ordered Hf0.5Ti0.5Ge (Cmmm) by r2SCAN+rVV10 → N(E) within ~0.2 eV of EF 0.416 states/eV per atom
rock-salt TaC (Fm-3m) by PBE → volume per atom 11.1 Å^3/atom; vs measured: volume 11.04 Å³/atom (diffraction)
Zn2SSe (P3m1) by r²SCAN → E_form -0.91 eV/atom
millerite (NiS) (R3m) by optB86b-vdW → volume per atom 13.6 Å^3/atom; vs measured: volume 13.96 Å³/atom (diffraction)
Ru2N (R-3m) by r²SCAN → cell parameter a 2.755 Å, lattice parameter c 15.12 Å, volumetric mass density 10.84 g/cm³, average nearest-neighbor distance ⟨dNN⟩ 2.122 Å, shortest Ru–X distance (X in the first shell) 2.122 Å, first-shell Ru bond distance (max.) 2.122 Å
ordered TiSi0.75Ge0.25 (P2/m), (100)-plane biaxial strain: +2%, cell clamped out of plane by PBE → N(E) within ~0.2 eV of EF 0.542 states/eV per atom, energy relative to the unstrained structure 11.62 meV/atom, average in-plane stress (tensile positive) 6.007 GPa
hexagonal CdSe, input geometry: Cmc2_1, No. 36 by HSE06@PBE → calculated minimum direct band gap 1.372 eV; vs measured: band gap 1.7 eV (hexagonal)
Bi2OSeCl2 (P-4m2) by PBEsol → E_form -0.67 eV/atom
ScSbSeSTe, 2D sheet, +1% equibiaxial in-plane strain by LDA → calculated energy band gap 1.33 eV
Hf3Zr4N7 (Immm) by PET-MAD-S 1.6 (machine-learned potential) → Hill-averaged shear modulus GH 131.1 GPa, Young's modulus (Voigt–Reuss–Hill average) 326.6 GPa, νH 0.246, polycrystalline longitudinal sound velocity 6.264 km/s, polycrystalline transverse sound velocity 3.636 km/s, Debye characteristic temperature from elastic data 525.5 K
1T-HfS2 (P-3m1), strained +1.12% in shear between [1-100] and [0001] by LDA → calculated minimum direct band gap 1.667 eV
MgLiRbF4 (P4/mmm) by WC → calculated minimum direct band gap 5.688 eV
GeSi3C (Cm), +2% (001) biaxial strain by PBEsol → N(E) within ~0.2 eV of EF 0.046 states/eV per atom, energy relative to the unstrained structure 8.777 meV/atom, average in-plane stress (tensile positive) 4.198 GPa
Ti4ZnGeC2 (P-6m2), +2% biaxial strain in the (10-10) plane, other dimensions held by PBE → average nearest-neighbor distance ⟨dNN⟩ 2.306 Å, shortest C–X distance (X in the first shell) 2.110 Å, first-shell C bond distance (max.) 2.144 Å
wurtzite InSb (P6_3mc), +2% (0001) biaxial strain by LDA (remark: without LO-TO splitting) → highest-frequency Γ mode without LO–TO splitting 172 cm^-1; vs measured: unstrained InSb (F-43m): highest zone-centre phonon 179.5 cm⁻¹ (300 K, THz-TDS and far-FTIR reflectivity)
CuPt-ordered GaP0.5As0.5 (R3m), lattice fixed to that of Al2PAs by PBE → Hill-averaged shear modulus GH 45.90 GPa, Young's modulus (Voigt–Reuss–Hill average) 112.9 GPa, elastic stiffness c11 138.2 GPa, elastic stiffness c12 39.34 GPa, elastic stiffness c13 31.09 GPa
fluorite-type CoSi2 by vdW-DF2 (remark: without LO-TO splitting) → highest-frequency Γ mode without LO–TO splitting 308 cm^-1
YAl5N6 (P-3m1) by r²SCAN → volume per atom 9.2 Å^3/atom
InLi2 (Cmcm) by PW91 → Debye characteristic temperature from elastic data 279.1 K
V2ReRu (Fm-3m), on the lattice of Ta2ReRu by PBEsol (remark: doubtful) → net magnetic moment μ 0.00 μB per atom
cubic spinel Cr2CuO4 by PBE → max. atomic spin moment ms 2.585 μ_B; vs measured: Cr2CuO4 (Fddd): ordered moment 2.61 μB (for Cr, 2 K, neutron powder diffraction)
MnFeNi2 (I-4m2), +2.4% biaxial strain in the (001) plane by PBEsol (remark: not the ground state) → net magnetic moment μ 1.79 μB per atom
wurtzite AlSb (P63mc) by HSE06 → calculated minimum direct band gap 1.759 eV; vs measured: AlSb (F-43m): smallest direct gap 2.21 eV (298 K)
ordered Ge0.125Si0.875 (P-43m), -1.2% (001) biaxial strain by GFN1-xTB (tight binding) (remark: without LO-TO splitting) → highest-frequency Γ mode without LO–TO splitting 451 cm^-1
SnCsClI2 (Pmmm) by PET-OMAD-S (machine-learned potential) → volume per atom 40.5 Å^3/atom
TaTiRu3Co3 (P4mm), -2% biaxial strain in the (001) plane by r²SCAN → volume per atom 12.7 Å^3/atom
orthorhombic perovskite SnCdO3 by SevenNet-l3i5 (machine-learned potential) → total-energy difference E − E_Cm -93.49 meV/atom
Al4In3As3Sb4 (R3m) by PET-OMAD-S (machine-learned potential) → E_form -0.16 eV/atom
wurtzite GaN by MS2 → volume per atom 11.2 Å^3/atom; vs measured: volume 11.52 Å³/atom (diffraction)
KNaNiF4 (I4mm), +2% uniaxial strain along [110], other dimensions held by PW91 → max. atomic spin moment ms 1.691 μ_B
TaW4 (R-3m) by PBE → E_form -0.08 eV/atom
Ni3PdGe4 (Pm), -2.4% uniaxial strain parallel to [100] by PET-OMat-S (machine-learned potential) → volume per atom 14.4 Å^3/atom